First-principles data

We ran PBEsol on AlCu3La2 (space group P63/mmc, no. 194) and found that its formation energy per atom is -0.26 eV atom⁻¹. We ran PBEsol on Sr3Ir2Ga4 (space group C2/m) and found that its formation energy per atom is -0.46 eV atom⁻¹. When AlB3PSbAs2 (space group Cm, no. 8) is calculated with PBEsol, the formation energy per atom is 0.14 eV atom⁻¹. When Pd2Pt5Ni3Ru2 (space group Imm2, no. 44) is calculated with HSE06 (remark: doubtful), the formation energy per atom is -0.14 eV atom⁻¹. We ran LDA on Mo2TaS3Se3 (space group Cm, no. 8) (remark: doubtful: it includes the strain energy of another functional's geometry) and found that its formation energy per atom is -0.94 eV atom⁻¹. We ran PBEsol on ZnCuBa2 (space group P63/mmc, no. 194) and found that its formation energy per atom is -0.11 eV atom⁻¹. When K2HOCl (space group P21/m, no. 11) is calculated with r²SCAN+D3(BJ), the formation energy per atom is -1.80 eV atom⁻¹. We ran vdW-DF-cx on Ta2N (space group P-31m, no. 162) (remark: doubtful: it includes the strain energy of another functional's geometry) and found that its formation energy per atom is -1.19 eV atom⁻¹. As measured, it has a formation enthalpy of -270.7 kJ/mol (298.15 K, combustion bomb calorimetry). When K2CsAt3 (space group P-3m1, no. 164) is calculated with LDA (remark: doubtful: it includes the strain energy of another functional's geometry), the formation energy per atom is -1.51 eV atom⁻¹. We ran PBEsol on AlAg3 (space group C2/c, no. 15) and found that its formation energy per atom is -0.09 eV atom⁻¹. When AgYS2 (space group P-421m, no. 113) is calculated with optB86b-vdW (remark: doubtful: it includes the strain energy of another functional's geometry), the formation energy per atom is -1.49 eV atom⁻¹. When ordered In0.2Ga0.8Sb (space group Imm2, no. 44) is calculated with BEEF-vdW (remark: doubtful: it includes the strain energy of another functional's geometry), the formation energy per atom is -0.14 eV atom⁻¹. We ran PBEsol on Sn2InTe3 (space group P-3m1, no. 164) and found that its formation energy per atom is -0.28 eV atom⁻¹. We ran PBEsol on In8Au3Cu (space group P422, no. 89) and found that its formation energy per atom is -0.14 eV atom⁻¹. When AlZr3C (space group Cmcm, no. 63) is calculated with HSE06 (remark: doubtful: it includes the strain energy of another functional's geometry), the formation energy per atom is -0.72 eV atom⁻¹. We ran LDA on SnIn2Ag12 (space group I4/m, no. 87) (remark: doubtful: it includes the strain energy of another functional's geometry) and found that its formation energy per atom is -0.01 eV atom⁻¹.